DFT results

- LiF (Fm-3m), +2% biaxial strain in the (111) plane: WC volume per atom 8.6 A^3/atom; vs experiment: unstrained LiF (Fm-3m): volume = 8.17 Å³/atom (diffraction)
- fluorite ceric oxide, pressurized to 5 GPa: GGA-PBEsol volume per atom 12.8 A^3/atom; vs experiment: CeO2 (Fm-3m) at ambient pressure: volume = 13.18 Å³/atom (298 K, diffraction)
- rock-salt sodium fluoride, biaxially strained by -0.5% in the (001) plane: PET-MAD-S 1.6+D3(BJ) (machine-learned potential) volume per atom 11.8 A^3/atom; vs experiment: unstrained NaF (Fm-3m): volume = 12.49 Å³/atom (341 K, diffraction)
- L12 PdCu3 (Pm-3m), biaxially strained by -0.8% in the (001) plane: optB86b-vdW volume per atom 12.5 A^3/atom; vs experiment: unstrained PdCu3 (Pm-3m): volume = 12.56 Å³/atom (diffraction)
- rutile osmium(IV) oxide: r²SCAN volume per atom 10.6 A^3/atom; vs experiment: volume = 10.75 Å³/atom (diffraction)
- galena (lead monosulfide): PET-OMat-S (machine-learned potential) volume per atom 27.0 A^3/atom; vs experiment: volume = 26.06 Å³/atom (250 K, diffraction)
- cubic zinc monosulfide, [001] axis strained uniaxially by -3%: GGA-PBEsol volume per atom 19.1 A^3/atom; vs experiment: unstrained ZnS (F-43m): volume = 19.09 Å³/atom (diffraction)
- clausthalite (lead monoselenide): GGA-PBE volume per atom 29.9 A^3/atom; vs experiment: volume = 28.45 Å³/atom (120 K, diffraction)